SiO2 in P6222, -1.2% biaxial strain in the (0001) plane by HSE06@PBE -> calculated lowest direct bandgap 7.606 eV; vs measured: unstrained SiO2 (P42/mnm): optical gap = 8.75 eV (single crystal, 290 K, optical absorption threshold)
AsGe2SbTe5 in P3m1 by rev-vdW-DF2 -> calculated lowest direct bandgap 0.262 eV
OSZn2 in Cm, +3% shear, axes [001] and [100] by HSE06@PBE -> calculated lowest direct bandgap 2.660 eV
Al4As3P in Pmm2 by GW (G0W0 from PBE) -> calculated lowest direct bandgap 2.064 eV
Ge4SSe3 in Pm by GW (G0W0 from PBEsol) -> calculated lowest direct bandgap 1.306 eV
AsIMg2 in R3m, at 2 gigapascals by GW (G0W0 from PBE) -> calculated lowest direct bandgap 1.753 eV
B2BaO6Sn in R-3, using the BaB2TiO6 cell parameters by GW (G0W0 from PBE) -> calculated lowest direct bandgap 6.960 eV
O4PbSi in Pmn21 by HSE06@PBE -> calculated lowest direct bandgap 1.254 eV
cadmium mercury selenide (CdHg4Se5) in R3m by r2SCAN0 -> calculated lowest direct bandgap 0.932 eV
rutile GeO2 by HSEsol -> calculated lowest direct bandgap 3.843 eV; vs measured: band gap = 4.68 eV (rutile)
GeHfO8Ti2 in Pmm2 by rVV10 -> calculated lowest direct bandgap 1.859 eV
Ge2SbScTe5 in Cm by PBE -> calculated lowest direct bandgap 0.572 eV
scandium oxide (Sc2O3) in P-3m1 by revPBE -> calculated lowest direct bandgap 3.901 eV; vs measured: Sc2O3 (Ia-3): band gap = 6.0 eV (approximate)
tetragonal O3PbTi in P4mm, uniaxial strain ε = +0.8% along [001] by PBE -> calculated lowest direct bandgap 2.867 eV
Cl2Li5PS4 in Amm2, uniaxial strain ε = +0.75% along [010] by HSE06 -> calculated lowest direct bandgap 4.069 eV
HfO2 in Pca21, -2.4% uniaxial strain along [010], other dimensions held by revTPSS -> calculated lowest direct bandgap 4.661 eV; vs measured: unstrained HfO2 (phase not stated): smallest direct gap = 5.9 eV